chromium germanium carbide MAX phase by HSE06 -> bulk modulus 155 GPa [experimental value: bulk modulus 165 GPa (sound velocities)]
orthorhombic perovskite sodium manganese trifluoride by revPBE+D3 -> lattice constant a 5.823 Å, lattice constant b 8.095 Å, lattice constant c 5.599 Å [experimental value: a = 5.747, b = 8.004, c = 5.548 Å (diffraction, on the paper's own axes)]
rhombohedral perovskite LAO by vdW-DF-cx -> isotropic shear modulus 92.4 GPa, isotropic Young's modulus 239 GPa, isotropic Poisson's ratio 0.295, elastic constant C11 324 GPa, elastic constant C12 150 GPa, elastic constant C13 103 GPa [experimental value: C11 337 GPa (Brillouin scattering and ultrasound), C12 151 GPa (Brillouin scattering and ultrasound), C13 93 GPa (Brillouin scattering and ultrasound)]
cesium iodate (space group R3m) by PBE -> lattice constant a 6.738 Å, lattice constant c 8.469 Å [experimental value: a = 6.605, c = 8.087 Å (296 K, diffraction)]
alpha-quartz germania (space group P3121) by revPBE -> volume 15.0 Å³ per atom [experimental value: volume 13.53 Å³/atom (diffraction)]
zircon-type lutetium orthovanadate (space group I41/amd) by revPBE+D3 -> volume 12.9 Å³ per atom [experimental value: volume 12.80 Å³/atom (298 K, diffraction)]
defect chalcopyrite HgIn2Te4, lattice parameters and atomic positions from r2SCAN+rVV10 by B3LYP -> calculated least direct gap 1.55 eV [experimental value: band gap 0.86 eV]
TiNiSb (space group F-43m) by PBE+U -> net magnetic moment 0.00 μB per atom